Simulation summary

## Cu5Zn4Ga (P4/mmm), on the lattice of Cu5Zn4Sn
BEEF-vdW results
mean density of states in a window of roughly ±0.2 eV centred on EF: 0.258 states/eV per atom

## Ta-Ni-Ga compound TaNiGa (Cmcm, No. 63)
DFT (r2SCAN) results
mean density of states in a window of roughly ±0.2 eV centred on EF: 0.392 states/eV per atom

## Ca2Ir4ZnSi3 (calcium iridium zinc silicide) (P-4m2, No. 115), cell parameters taken from Ca2Ir4ZnGe3
r2SCAN+rVV10 results
mean density of states in a window of roughly ±0.2 eV centred on EF: 0.321 states/eV per atom

## La3Al2In4 (C2/m)
HSEsol results
mean density of states in a window of roughly ±0.2 eV centred on EF: 0.325 states/eV per atom

## Ti-Ta-Al compound TiTa2Al2 (P4/mbm, No. 127), cell parameters taken from TiMo2Al2
r2SCAN+SOC results
mean density of states in a window of roughly ±0.2 eV centred on EF: 0.578 states/eV per atom

## Sr2Ni3O5 (strontium nickel oxide) (Immm, No. 71)
BEEF-vdW results
mean density of states in a window of roughly ±0.2 eV centred on EF: 0.458 states/eV per atom
spin polarization near the Fermi level: -19.64 %
maximum local spin moment: 1.207 μ_B

## Au-In-Bi compound Au2In2Bi (P-3m1, No. 164)
DFT (LDA) results
remark: doubtful: the k-mesh, or the interpolation on it, may be too coarse
mean density of states in a window of roughly ±0.2 eV centred on EF: 0.410 states/eV per atom

## AlB2-type BaGa2 (P6/mmm)
DFT (r2SCAN) results
mean density of states in a window of roughly ±0.2 eV centred on EF: 0.553 states/eV per atom
⟨vF⟩: 3.501 10⁵ m/s

## Co-V compound CoV (Pm-3m, No. 221), under uniaxial strain of +0.5% in the [110] direction
DFT (PBEsol) results
mean density of states in a window of roughly ±0.2 eV centred on EF: 1.083 states/eV per atom
⟨vF⟩: 2.566 10⁵ m/s
spin polarization near the Fermi level: 67.44 %
maximum local spin moment: 1.178 μ_B
spin-orbit-induced magnetic anisotropy energy (positive for an easy axis): 0.001 meV/atom
magnetocrystalline anisotropy constant K (K > 0 for an easy axis): 0.007 MJ/m³

## W5P4 (tungsten phosphide) (I4/m, No. 87)
AM05 results
mean density of states in a window of roughly ±0.2 eV centred on EF: 0.336 states/eV per atom

## KBiNb2O6 (potassium bismuth niobium oxide) (I-42m, No. 121)
WC results
mean density of states in a window of roughly ±0.2 eV centred on EF: 0.338 states/eV per atom

## Ti-Al compound Ti5Al (Cmmm, No. 65), (001) biaxial strain, ε = +1.6%
DFT (PBEsol) results
remark: doubtful: the average over energy may be far from the value at the Fermi level itself, and can even change the other way
mean density of states in a window of roughly ±0.2 eV centred on EF: 1.276 states/eV per atom

## ScVIr6 (P4/mmm), +2.25% shear strain between [100] and [001]
DFT (LDA) results
mean density of states in a window of roughly ±0.2 eV centred on EF: 0.783 states/eV per atom

## sudovikovite (PtSe2), under uniaxial strain of +1% in the [11-20] direction
DFT (LDA) results
mean density of states in a window of roughly ±0.2 eV centred on EF: 0.262 states/eV per atom
⟨vF⟩: 3.875 10⁵ m/s
elastic strain energy: 0.719 meV/atom
uniaxial stress σ (positive in tension): 1.193 GPa

## Mo-Rh-Pt compound Mo2RhPt (Cmmm, No. 65), applied [100]–[010] shear of +2.25%
DFT (r2SCAN) results
mean density of states in a window of roughly ±0.2 eV centred on EF: 0.677 states/eV per atom
⟨vF⟩: 4.921 10⁵ m/s
elastic strain energy: 4.517 meV/atom
shear stress σs: 4.345 GPa

## ScSbS (P4/nmm)
optPBE-vdW results
remark: doubtful: the k-mesh, or the interpolation on it, may be too coarse
mean density of states in a window of roughly ±0.2 eV centred on EF: 0.066 states/eV per atom

## Ru-Fe-Al compound Ru2FeAl (Fm-3m, No. 225)
DFT (LDA) results
remark: not the ground state
mean density of states in a window of roughly ±0.2 eV centred on EF: 0.776 states/eV per atom
⟨vF⟩: 3.048 10⁵ m/s
spin polarization near the Fermi level: 41.07 %
Hill shear modulus: 128.9 GPa
VRH Young's modulus: 331.0 GPa
single-crystal elastic constant C11: 376.6 GPa

## ordered In0.75Ga0.25As (I4/mmm, No. 139), ε_biax = +1.6% in the (001) plane, all other strains zero
DFT (PBEsol) results
mean density of states in a window of roughly ±0.2 eV centred on EF: 0.567 states/eV per atom
elastic strain energy: 6.105 meV/atom
average in-plane stress (tensile positive): 2.721 GPa

## PbMoF6 (I4/m)
DFT (PBEsol) results
mean density of states in a window of roughly ±0.2 eV centred on EF: 0.987 states/eV per atom
spin polarization near the Fermi level: 100 %
maximum local spin moment: 1.230 μ_B

## Cs2NaZnF6 (Fm-3m), +1% biaxial strain in the (111) plane, other dimensions held
DFT (PBEsol) results
remark: doubtful: the average over energy may be far from the value at the Fermi level itself, and can even change the other way
mean density of states in a window of roughly ±0.2 eV centred on EF: 0.962 states/eV per atom

## Ti-Co-Al compound TiCo2Al (P4/mmm, No. 123)
DFT (PBEsol) results
mean density of states in a window of roughly ±0.2 eV centred on EF: 0.710 states/eV per atom
⟨vF⟩: 2.818 10⁵ m/s

## Hf1 Ir2 Mg2 Ti1 Zn2 (P-4m2, No. 115)
SOGGA results
mean density of states in a window of roughly ±0.2 eV centred on EF: 0.653 states/eV per atom

## B2 RhFe (Pm-3m, No. 221), cell parameters taken from RhGa
r2SCAN+SOC results
mean density of states in a window of roughly ±0.2 eV centred on EF: 0.874 states/eV per atom
maximum local spin moment: 3.389 μ_B
largest absolute orbital contribution to an atom's magnetic moment: 0.065 μ_B
lab value: unstrained RhFe (CsCl structure, Pm-3m): ordered moment = 3 μB (for Fe, neutron scattering)

## V-Ir compound VIr7 (P-6m2, No. 187)
DFT (PBEsol) results
mean density of states in a window of roughly ±0.2 eV centred on EF: 0.854 states/eV per atom
Hill shear modulus: 176.7 GPa
VRH Young's modulus: 457.3 GPa
single-crystal elastic constant C11: 655.4 GPa
single-crystal elastic constant C12: 222.5 GPa
single-crystal elastic constant C13: 218.3 GPa